Simulation summary

Pb3ZrTi2O9 (Cmmm, orthorhombic) (under 4 GPa) was studied in r2SCAN+rVV10, where its conduction-band effective mass equals 0.73 m0.
Within r2SCAN meta-GGA, cristobalite-type boron phosphate (I-4, tetragonal) (-0.5% [110] uniaxial strain) (remark: doubtful) is found to have an orientationally averaged effective hole mass (harmonic average) of 3.644 m0.
Within DFT (PBEsol), Ba2FeNbO6 (P4/mmm) (+0.75% biaxial strain in the (001) plane) is found to have a volume per atom of 13.3 Å³/atom.
Hf4VCN4 (R3m, rhombohedral) was studied in DFT (PBE), where its electronic DOS in a window of about ±0.2 eV centered on the Fermi energy equals 0.426 states/eV per atom.
Within r2SCAN meta-GGA, Sn6S3SeTe2 (C2/m, monoclinic) is found to have a volume per atom of 27.7 Å³/atom.
InGaNSb (P3m1) was studied in SevenNet-0 (machine-learned potential) (remark: doubtful: it relaxed to a cell whose proportions differ from the given one's by over 8%), where its elastic stiffness constant C11 equals 44.22 GPa, its elastic stiffness constant C12 equals 33.33 GPa, its elastic stiffness constant C13 equals 45.26 GPa, its elastic stiffness constant C33 equals 80.80 GPa and its elastic stiffness constant C44 equals -7.73 GPa.
TaNb2N3 (Amm2, orthorhombic) was studied in DFT (PBE), where its electronic DOS in a window of about ±0.4 eV centered on the Fermi energy equals 0.198 states/eV per atom.
Within DFT (PBEsol), SnTiSi2O8 (I-4m2, tetragonal) is found to have an orientationally averaged effective hole mass (harmonic average) of 1.927 m0, a VRH shear modulus G of 96.97 GPa, an E_VRH of 253.8 GPa, an elastic stiffness constant C11 of 390.7 GPa and an elastic stiffness constant C12 of 82.15 GPa.
MnHfSi (P63/mmc) (on the lattice of BeHfSi) was studied in DFT (PBEsol), where its average nearest-neighbor distance equals 2.339 Å and its ⟨dNN⟩ (Mn site, 3-fold coordination) equals 2.127 Å.
Within PBE+U, La4MnOS6 (P63mc) (remark: not the ground state) is found to have a total magnetic moment per atom of 0.42 μB/atom.
In experiments on CaZrO3 (Pm-3m), the volume is 12.99 Å³/atom (diffraction). Within MACE-MPA-0+D3(BJ) (machine-learned potential), cubic calcium zirconium oxide (Pm-3m, cubic) is found to have a volume per atom of 14.2 Å³/atom.
Within DFT-LDA, ordered Mg0.25Cd0.25Zn0.5O (Pm, monoclinic) (+2% axial strain along [001] at fixed cross-section) is found to have an average nearest-neighbor distance of 1.983 Å, a minimum first-shell distance around Cd of 2.148 Å and a maximum distance from Cd to its first-shell neighbors of 2.201 Å.
Within MACE-MPA-0 (machine-learned potential), Hg2SSe (P-4m2) is found to have a volume per atom of 29.1 Å³/atom.
Within r2SCAN meta-GGA, ordered In0.5Ga0.5S0.25Se0.75 (P3m1, trigonal) (under 0.5 GPa) is found to have a calculated Eg of 1.06 eV.
Within LAK, SrSnO3 (Imma) (remark: doubtful) is found to have an orientationally averaged effective hole mass (harmonic average) of 1.717 m0.
Within DFT (PBE), Sr3Ti2HfO9 (P4/mmm) (+2.25% biaxial strain in the (001) plane) is found to have an ε⊥ (normal to the (001) plane) of -1.102 %.
CsAsO2 (P63/mmc) was studied in MACE-MPA-0 (machine-learned potential), where its VRH shear modulus G equals 36.60 GPa, its E_VRH equals 93.36 GPa, its elastic stiffness constant C11 equals 126.2 GPa, its elastic stiffness constant C12 equals 49.24 GPa, its elastic stiffness constant C13 equals 36.06 GPa and its elastic stiffness constant C33 equals 128.6 GPa.
rock-salt cesium fluoride (Fm-3m, cubic) was studied in LAK, where its orientationally averaged effective hole mass (harmonic average) equals 1.933 m0.
Within r2SCAN meta-GGA, BaSrRu2O6 (Imm2) is found to have a total magnetic moment per atom of 0.40 μB/atom.
Within SCAN, Fe6GaAs (P-6m2, hexagonal) (ferromagnetic (0001) planes stacked antiferromagnetically) is found to have an electronic DOS in a window of about ±0.2 eV centered on the Fermi energy of 0.777 states/eV per atom, a spin polarization ratio near the Fermi energy of -15.38 % and a largest on-site spin moment of 2.628 μ_B.
B2NSb (P3m1, trigonal) (at the lattice parameters of B2NAs) was studied in DFT-LDA, where its calculated Eg equals 0.00 eV.
Within DFT (PBE), MgCuZn4O6 (P3m1) (-3% biaxial strain in the (0001) plane) is found to have a total magnetic moment per atom of 0.04 μB/atom.
NaYGe2O6 (P4/mmm) (at 4 GPa) was studied in revPBE, where its calculated minimum vertical band gap equals 2.110 eV.
Within DFT (PBEsol), Ag2LiCl2Br (P3m1, trigonal) (biaxially strained by +3% in the (0001) plane, cell otherwise fixed) (remark: doubtful) is found to have an orientationally averaged effective hole mass (harmonic average) of 1.341 m0.